Simulation summary

At the HSEsol level, chalcopyrite MgSiP2 shows a theoretical band gap E_g of 1.8 eV. As measured, it has a band gap of 2.34 eV (chalcopyrite, UV-vis-NIR transmittance).
At the DFT-LDA level, MgCuP (P63mc, hexagonal) shows a theoretical band gap E_g of 0.4 eV.
At the DFT (PBEsol) level, LiRhSe2 (R3m, rhombohedral) shows a theoretical band gap E_g of 0.6 eV.
At the DFT (PBEsol) level, Na3SbTe3 (R3m, rhombohedral) shows a theoretical band gap E_g of 0.4 eV.